DFT results

| formula | space group | system | theory | remark | result | measured |
|---|---|---|---|---|---|---|
| Mg₃F₂Br₄ | I4/mmm | (001)-plane biaxial strain: +2.4%, cell clamped out of plane | DFT (PBEsol) | - | electron band mass 0.37 m0 | - |
| ZrS2 | P21/c | - | DFT (r2SCAN) | - | ΔEf -1.76 eV atom⁻¹ | ZrS2 (P-3m1): formation enthalpy -576.9 kJ/mol (at 298 K) |
| Cd₄SSe₂Te | Pm | under biaxial strain of +2% in the (001) plane | SCAN | - | hole effective mass mh* harmonically averaged over directions 0.242 m0; total energy per atom referenced to zero strain 4.659 meV/atom; average in-plane stress (tensile positive) 1.317 GPa | - |
| CsRbF2 | P4/mmm | - | DFT (PBEsol) | - | compression modulus 33 GPa | - |
| CaCuO2 | P4/mmm | - | DFT (PBEsol) | - | density of states within about 0.2 eV of the Fermi energy 0.176 states/eV per atom; average vF 6.695 10⁵ m/s | - |
| Nb₃Rh | Pm3̄n | - | PET-OMAD-S (machine-learned potential) | - | V/N 16.7 Å3/atom | volume 16.73 Å³/atom (diffraction) |
| cubic SrF2 | Fm-3m | - | PBE+D2 | - | V/N 16.2 Å3/atom | volume 15.54 Å³/atom (diffraction) |
| MoSnTe₄ | P3m1 | - | vdW-DF-cx | doubtful: it includes the strain energy of another functional's geometry | ΔEf 0.02 eV atom⁻¹ | - |
| Al₂ScInN₄ | R3m | - | DFT (PBEsol) | - | hole effective mass mh* harmonically averaged over directions 0.684 m0 | - |
| ScNbO4 | P-4m2 | - | vdW-DF2 | - | hole effective mass mh* harmonically averaged over directions 1.345 m0 | - |
| SnMn₃O₇ | P2₁/m | - | PBE+U | - | ΔEf -1.76 eV atom⁻¹ | - |
| Nd₂CuO₄ | I4/mmm | +1.5% strain applied along the [100] axis | DFT (PBEsol) | - | V/N 12.8 Å3/atom | unstrained Nd2CuO4 (I4/mmm): volume 13.57 Å³/atom (293 K, diffraction) |
| Zn₃As₂S₂Cl₈ | C2/m | - | DFT (PBEsol) | - | electron band mass 1.62 m0 | - |
| ScGaN₂ | R3̄m | - | DFT (PBE) | without LO-TO splitting | highest optical phonon frequency at Γ 645 cm^-1 | - |
| BiPO₄ | I4₁/amd | - | DFT (PBE) | without LO-TO splitting | highest optical phonon frequency at Γ 970 cm^-1 | BiPO4 (P21/c): highest zone-centre phonon 1076 cm⁻¹ (FTIR of powder) |
| TiNiSi4 | Amm2 | at 4 GPa | DFT (r2SCAN) | - | density of states within about 0.2 eV of the Fermi energy 0.509 states/eV per atom | - |
| rutile-type ZrO₂ | - | - | DFT (PBEsol) | - | density 5.399 g/cm3; mean NN distance 2.093 angstrom; a-axis lattice constant 4.842 angstrom; lattice constant c 3.233 angstrom; minimum nearest-neighbour distance for Zr 2.093 angstrom | ZrO2 (phase not stated): density 5.73 g/cm³ (298 K) |
| Ti2GeO6 | C222 | -1.2% uniaxial strain along [100] | DFT (PBEsol) | without LO-TO splitting | highest optical phonon frequency at Γ 995 cm^-1 | - |
| CaH₄MgO₄ | - | two-dimensional crystal | HSE03 | - | computed direct gap Eg,dir 4.626 eV | - |
| Zr₂NO | R3̄m | - | DFT (PBEsol) | - | density of states within about 0.2 eV of the Fermi energy 0.385 states/eV per atom; average vF 7.175 10⁵ m/s | - |
| chalcopyrite ZnSnP₂ | - | - | HSEsol | - | computed direct gap Eg,dir 1.628 eV | band gap 1.68 eV |
| InAlNSb | Cm | +2% biaxial strain in the (010) plane, other dimensions held | DFT (PBEsol) | - | mean NN distance 2.185 angstrom; smallest first-neighbour distance of aluminum 1.849 angstrom; maximum first-shell Al–neighbour separation r_max 1.918 angstrom | - |
| Pb5SeTe4 | R-3m | -4.5% uniaxial strain along [11-20] | DFT (PBEsol) | - | lattice constant c 56.27 angstrom; density 8.480 g/cm3; mean NN distance 3.147 angstrom; smallest first-neighbour distance of lead 3.047 angstrom; maximum first-shell Pb–neighbour separation r_max 3.214 angstrom; average strain perpendicular to the loading direction 1.492 % | - |
| Co₃PbC | Pm3̄m | - | DFT (r2SCAN) | doubtful | longitudinal acoustic velocity (polycrystalline average) 5.007 km/s; transverse sound velocity vt of the polycrystalline aggregate 2.670 km/s; Debye temperature from elastic constants 390.2 K | - |